Computed values

| formula | space group | system | theory | remark | result | observed |
|---|---|---|---|---|---|---|
| Al$_{3}$Zr$_{4}$C$_{6}$ | P6$_{3}$/mmc, #194 | -3% uniaxial strain along [0001] | MACE-MPA-0 (machine-learned potential) | - | mean atomic volume 12.2 Å3/atom | - |
| Ruddlesden-Popper distrontium titanate | I4/mmm, #139 | - | DFT (PBEsol) | without LO-TO splitting | maximum zone-center phonon frequency (no LO-TO splitting) 558 1/cm | highest zone-centre phonon = 578 cm⁻¹ (powder, Raman) |